Simulation summary

| crystal | symmetry | system | functional | remark | result | experiment |
|---|---|---|---|---|---|---|
| Sr6PtBi2 | P-62m | (10-10) surface, 15.2 Å film | optPBE-vdW | - | density of states N(E) averaged over approximately E<sub>F</sub> ± 0.2 eV 0.702 states/eV per atom | - |
| VAlF5 | Immm | (001) surface, 7.6 Å film | CHGNet 0.3.0 (machine-learned potential) | - | specific surface energy 0.75 J m-2 | - |
| tetragonal ordered Mg<sub>0.5</sub>Cd<sub>0.5</sub>S<sub>0.5</sub>Se<sub>0.5</sub> | P4/mmm | (110) face, 16.3 Å film | r2SCAN+SOC | - | computed lowest direct band-gap energy E<sub>dir</sub> 1.125 eV | - |
| tetragonal AgCuIn<sub>2</sub>Se<sub>4</sub> | I-42m | (100) face, 11.8 Å film | HSEsol | - | computed lowest direct band-gap energy E<sub>dir</sub> 0.974 eV | AgCuIn2Se4 (alloy, I-42d): band gap 1.09 eV (film, 300 K, optical transmission) |
| L12 FePd<sub>3</sub> | Pm-3m | Al<sub>Fe</sub> defect, 25% Al | AM05 | - | density of states N(E) averaged over approximately E<sub>F</sub> ± 0.4 eV 0.864 states/eV per atom; spin polarisation in the vicinity of the Fermi level -29.82 %; total magnetic moment per cell 12.67 μB; maximum local spin moment 3.292 μB | - |
| hexagonal TiW<sub>2</sub>AlC<sub>2</sub> | P6<sub>3</sub>/mmc | Si<sub>Al</sub> defect, 1 in 8 | GGA-PBEsol | - | density of states N(E) averaged over approximately E<sub>F</sub> ± 0.4 eV 0.438 states/eV per atom | - |
| A-Gd<sub>2</sub>O<sub>3</sub> | - | (0001) face, 11.7 Å film | GGA-PBEsol | - | maximum local spin moment 6.777 μB | - |
| HfZr2MoC4 | P-1 | N substituting for C (next to 2 Hf, 1 Mo and 3 Zr), 1 in 16 | r²SCAN | - | density of states N(E) averaged over approximately E<sub>F</sub> ± 0.4 eV 0.315 states/eV per atom | - |
| rhombohedral YAu<sub>4</sub>Zn<sub>3</sub> | R-3m | (10-10) face, 3.8 Å film | r²SCAN | doubtful: it includes the strain energy of another functional's geometry | specific surface energy 1.06 J m-2 | - |
| tetragonal Sc<sub>2</sub>ZrAl<sub>5</sub> | I4/mmm | (100) face, 4.1 Å film | r2SCAN+D3(BJ)-ATM+SOC | - | E<sub>vac</sub> − E<sub>F</sub> 3.84 eV | - |
| cubic Sc<sub>6</sub>In<sub>2</sub>N | Fm-3m | - | r2SCAN+D3(BJ)-ATM | - | density of states N(E) averaged over approximately E<sub>F</sub> ± 0.4 eV 0.886 states/eV per atom | - |
| monoclinic SrPdIn<sub>4</sub> | P2<sub>1</sub>/m | (100) face, 8.8 Å film | GGA-PBEsol | - | E<sub>vac</sub> − E<sub>F</sub> 3.43 eV | - |
| CeRuSiH | P4/nmm | (101) surface, 10.7 Å film | GGA-PBEsol | - | E<sub>vac</sub> − E<sub>F</sub> 2.78 eV | - |
| monoclinic Cu<sub>5</sub>Si<sub>10</sub>Ge<sub>2</sub>P<sub>13</sub> | Cm | far pair | r2SCAN+D3(BJ)-ATM | - | pair interaction energy (negative = attractive) -0.336 eV | - |
| Cd7HgS7Se | Cm | Al substituting for Cd (site 4 of 5), 1 in 14 | r2SCAN+D3(BJ) | - | energy of substitution -0.08 eV | - |
| rhombohedral Ru | R-3m | - | GGA-PBEsol | - | volume 13.4 A^3/atom | Ru (P63/mmc): volume 13.55 Å³/atom (diffraction) |